Simulation summary

* AgAl (I4$_1$/amd, No. 141), (001)-oriented surface, 6.3 Å thick layer: GGA-PBE surface energy 0.92 J/m²
* CaO$_4$Pd$_3$ (Pm$\bar{3}$n, No. 223), nitrogen incorporated on the oxygen sublattice, 1 of 16 replaced: MS2 (remark: doubtful: it includes the strain energy of another functional's geometry) substitution energy 3.15 eV
* B$_4$Fe$_3$Ni (Pm, No. 6), carbon incorporated on the boron sublattice (site 1 of 4), with 12.5% carbon: GGA-PBEsol density of states within about 0.4 eV of the Fermi level 0.652 states/eV per atom, spin polarisation near the Fermi level -40.83 %, net spin moment of the cell 3.885 μB, largest spin moment on one atom 0.915 μB
* IrO$_4$W (Cmmm, No. 65): GGA-PBEsol lattice constant a 6.539 Å, lattice constant b 6.687 Å, lattice constant c 3.017 Å, density 11.08 g/cm³, mean distance to the nearest neighbour 1.970 Å, shortest distance between two atoms 1.929 Å
* BiGe$_2$Nb$_2$Sb (P4mm, No. 99): r²SCAN density of states within about 0.4 eV of the Fermi level 0.256 states/eV per atom
* ClINiO$_8$ (R3, No. 146): r²SCAN+rVV10 calculated band gap 2.05 eV
* Ga$_5$InP$_6$ (Cm, No. 8), (010)-oriented surface, 17.5 Å thick layer: r²SCAN (remark: doubtful: it includes the strain energy of another functional's geometry) surface energy 0.87 J/m²
* GeSb2Te4 (R3m), sheet, 1 layer: r²SCAN (remark: doubtful) ionization energy 5.27 eV
* tetragonal F$_2$Mg: r²SCAN+D4 calculated band gap 8.12 eV; vs experiment: band gap 12.4 eV (reflectance)
* ordered ZnS$_{0.25}$Se$_{0.25}$Te$_{0.5}$ (Amm2, No. 38): PET-OMat-S (machine-learned potential) formation energy -0.58 eV per atom
* IrLaP (I4$_1$md, No. 109), (110)-oriented surface, 8.7 Å thick layer: r²SCAN+D3(BJ)-ATM work function 3.38 eV
* CdGeSrTe$_4$, (100)-oriented film, around 13 Å in thickness, indices relative to the ordered structure's axes, outermost Te exchanged for S: GGA-PBE electron affinity 4.54 eV
* Al$_3$Cu (Pm$\bar{3}$m, No. 221): r²SCAN density of states within about 0.2 eV of the Fermi level 0.340 states/eV per atom, mean Fermi velocity 13.11 10⁵ m/s
* GePbTe$_2$Tl$_2$ (R3m, No. 160), 2D sheet, 2L: PBE+D3(BJ) cleavage energy 0.39 J/m²
* ordered W$_{0.5}$Mo$_{0.5}$ (Cmmm, No. 65): GGA-PBE lattice constant a 3.167 Å, lattice constant b 4.487 Å, lattice constant c 4.488 Å, density 14.57 g/cm³, mean distance to the nearest neighbour 2.746 Å, shortest distance between two atoms 2.746 Å
* rock-salt MgS (Fm$\bar{3}$m, No. 225), arsenic incorporated on the sulfur sublattice, with 12.5% arsenic: r²SCAN lattice constant a 5.247 Å, mean distance from the doped site to its 6 nearest neighbours 2.659 Å, change in volume per atom 2.530 %
* beta-NOTa: HSE06@PBE calculated band gap 3.30 eV; vs experiment: band gap 2.4 eV (powder, metal-loaded photocatalyst)
* ordered HfSe$_{1.5}$S$_{0.5}$, 2D sheet: optB88-vdW (remark: doubtful) electron affinity 5.29 eV
* monoclinic HfO2 (P21/c), (010) surface, 10.3 Å film: GGA-PBEsol ionization energy 3.64 eV
* In3GaTe2Se2 (P3m1), neutral Te-on-Se antisite (site 2 of 2), 32-atom cell, from the pure elements: SevenNet-l3i5+D3(BJ) (machine-learned potential) formation energy 0.39 eV
* ordered Na$_{0.5}$Li$_{0.5}$NbO$_3$ (R3, No. 146), nitrogen incorporated on the oxygen sublattice (3-fold site), with 8.33% nitrogen: GGA-PBE net spin moment of the cell 1 μB, largest spin moment on one atom 0.826 μB
* Ge$_2$NiPt (Pmn2$_1$, No. 31), (100)-oriented surface, 7.2 Å thick layer: GGA-PBEsol density of states within about 0.2 eV of the Fermi level 0.473 states/eV per atom
* In$_6$PSb$_5$ (P$\bar{3}$m1, No. 164): GGA-PBE density of states within about 0.4 eV of the Fermi level 0.558 states/eV per atom
* La$_2$LuO$_6$Sc (Pm, No. 6): GGA-PBEsol lattice constant a 6.226 Å, lattice constant b 4.005 Å, lattice constant c 6.650 Å
* B$_2$NbTi (Pmn2$_1$, No. 31), (100)-oriented surface, 9.3 Å thick layer: GGA-PBEsol calculated band gap 0.00 eV
* CaF$_2$ (Fm$\bar{3}$m, No. 225): GGA-PBEsol lattice constant a 5.412 Å, density 3.271 g/cm³, mean distance to the nearest neighbour 2.344 Å, mean distance from Ca to its 8 nearest neighbours 2.344 Å; vs experiment: a = 5.463 Å (cubic, 300 K), density 3.18 g/cm³ (natural)
* AlGaNP (R3m, No. 160), (11$\bar{2}$0)-oriented surface, 8.6 Å thick layer: GGA-PBEsol ionization energy 4.70 eV
* ordered H$_2$Mg$_{0.5}$Cd$_{0.5}$O$_2$ (C2/m, No. 12), 2D sheet, 2L: PBEsol+D3(BJ) (remark: doubtful) hole mass (harmonic mean over directions) 1.058 m_e
* L21 Co$_2$GaZr, lead incorporated on the gallium sublattice, 1 of 8 replaced: GGA-PBEsol substitution energy 1.68 eV
* inverse Heusler Mn2RuSi (F-43m), (110) surface, 4.0 Å film: MACE-MPA-0 (machine-learned potential) surface energy 1.82 J/m²
* ordered Mg$_{0.25}$Zn$_{0.75}$O (P$\bar{4}$m2, No. 115), gallium incorporated on the zinc sublattice (site 2 of 2), 1 of 12 replaced: GGA-PBE lattice constant a 3.284 Å, lattice constant c 9.207 Å, mean distance from the doped site to its 4 nearest neighbours 1.915 Å, change in volume per atom 0.635 %
* In$_3$P$_2$Sb (Imm2, No. 44), (010)-oriented surface, 6.4 Å thick layer: PBEsol+D3(BJ) work function 4.45 eV